- carbon disulfide (Cmce, #64), -1.6% biaxial strain in the (001) plane: HSE06+D3 calculated lowest direct bandgap 4.289 eV, median energy of optical transitions 5.288 eV
- K2N2Cl (C2/m, #12), +1.5% uniaxial strain along [100]: DFT (PBEsol) V/N 23.2 Å3/atom
- HfPtAu7 (Imm2): DFT (PBEsol) Debye temperature from elastic wave velocities 150.1 K
- Hf2ScN (P63/mmc, #194), +3% biaxial strain in the (10-10) plane, other dimensions held: DFT (r2SCAN) avg. NN distance rNN 2.500 angstrom, shortest Hf nearest-neighbour distance 2.252 angstrom, distance from hafnium to the furthest atom in its first coordination sphere 2.293 angstrom
- orthorhombic AgCNS, +2% uniaxial strain along [001]: DD-RSH-CAM calculated lowest direct bandgap 4.779 eV
- ZrMn6Ge6 (P6/mmm, #191), spins parallel: WC (remark: doubtful) spin polarization near EF 9.56 %
- SrLaRu2Pb2 (P4mm, #99), on the lattice of SrLaRu2Ge2: hybrid DFT (HSE06) calculated VBM–CBM gap 0.00 eV
- germanium diarsenide (Pa-3, #205): DFT (PBEsol) electronic DOS in a window of about ±0.4 eV centered on the Fermi energy 0.367 states/eV per atom
- Ni2Cu4Al9 (P-3m1, #164), at 5 GPa: DFT (r2SCAN) lattice parameter a 4.034 angstrom, unit-cell parameter c 14.52 angstrom, density 4.987 g cm⁻³, avg. NN distance rNN 2.393 angstrom, shortest Ni nearest-neighbour distance 2.367 angstrom, distance from nickel to the furthest atom in its first coordination sphere 2.722 angstrom
- VTaGe (I4/mmm, #139): hybrid DFT (HSE06) (remark: doubtful: the cell is unstable against strain in DFT) bulk modulus 176 GPa
- Co3Ni3Cu (Cm): DFT (r2SCAN) V/N 10.7 Å3/atom
- Co3Pt2 (P-3m1, #164), -1.5% biaxial strain in the (0001) plane: SOGGA11 total magnetic moment per atom 1.08 Bohr magnetons per atom
- LaCuAg3Si2 (Amm2, #38), +3% biaxial strain in the (001) plane: DFT (PBEsol) V/N 18.1 Å3/atom
- Hf3Mn2Pd (P4/mmm): hybrid DFT (HSE06) (remark: doubtful: it includes the strain energy of another functional's geometry) E_form 0.01 eV atom⁻¹
- C4H5F3O3 (P-1, #2): HSE06+D3 lattice parameter a 5.813 angstrom, density 1.812 g cm⁻³, avg. NN distance rNN 1.168 angstrom, shortest C nearest-neighbour distance 1.086 angstrom, distance from carbon to the furthest atom in its first coordination sphere 1.543 angstrom; vs experiment: a = 5.863, b = 5.987, c = 9.609 Å (single crystal, 100 K, single-crystal X-ray diffraction, on the paper's own axes)
- Mg4TaAg5 (P4/mmm, #123): DFT (r2SCAN) electronic DOS in a window of about ±0.2 eV centered on the Fermi energy 0.396 states/eV per atom
- MnSb4 (Fmmm, #69): DFT (PBEsol) V/N 26.0 Å3/atom
- Sn5Ge10Pb (P3m1): MACE-MPA-0 (machine-learned potential) E_form 0.09 eV atom⁻¹
- HfNi2Al5 (I4/mmm, #139): BLYP calculated VBM–CBM gap 0.00 eV
- Cr4AgZnSe8 (F-43m): PBEsol+DMFT largest persistent d-electron local moment in the paramagnet 3.229 Bohr magnetons, largest instantaneous d-shell moment m_inst 3.447 Bohr magnetons
- MgHg3S4 (R3m, #160): MS0 E_form -0.50 eV atom⁻¹
- CoPt4Cu3 (I4/mmm, #139): DFT (r2SCAN) E_form -0.16 eV atom⁻¹
- Sc2VPO8 (I-4m2, #119), at 6 GPa: DFT (r2SCAN) calculated VBM–CBM gap 3.23 eV; vs experiment: ScV0.5P0.5O4 (alloy, I41/amd) at ambient pressure: band gap = 3.46 eV (295 K, diffuse reflectance)
- gray selenium: HSE06+D3 calculated lowest direct bandgap 2.430 eV, harmonic mean of the directional hole effective masses 0.527 m_0, median energy of optical transitions 4.977 eV; vs experiment: smallest direct gap = 1.95 eV (at an unstated temperature), hole mass = 1.4 m_e (trigonal, density-of-states)
- lead zirconate (R-3c, #167): WC CBM effective mass 0.39 m_0
- Ag3P11 (Cm, #8), +2% biaxial strain in the (100) plane, other dimensions held: DFT (r2SCAN) (remark: doubtful: the result may have an error that comes from the set-up or the analysis) distance from phosphorus to the furthest atom in its first coordination sphere 2.603 angstrom
- C10H24N2NiO6 (C2, #5), at 2 GPa: rVV10 (remark: without LO-TO splitting) highest phonon wavenumber at q = 0 (without LO–TO splitting) 3412 cm-1
- magnesium boron nitride (P4/mmm, #123): DFT (r2SCAN) V/N 10.6 Å3/atom; vs experiment: Mg3BN3 (P63/mmc): volume = 12.46 Å³/atom (diffraction)
- RhCu4Al5 (C2/m, #12), +4.5% biaxial strain in the (010) plane, other dimensions held: MS0 electronic DOS in a window of about ±0.2 eV centered on the Fermi energy 0.298 states/eV per atom
- trimanganese silicide (P63/mmc, #194): DFT (r2SCAN) (remark: not the ground state; doubtful) atomic orbital magnetic moment (most magnetic element) -0.001 Bohr magnetons
- Ge2Cu3ZnO6 (P4mm, #99), on the lattice of Ge2Sn3ZnO6: hybrid DFT (HSE06) (remark: doubtful) maximum local spin moment 0.760 Bohr magnetons
- Rh5RuAl6 (Cmmm, #65): hybrid DFT (HSE06) V/N 13.0 Å3/atom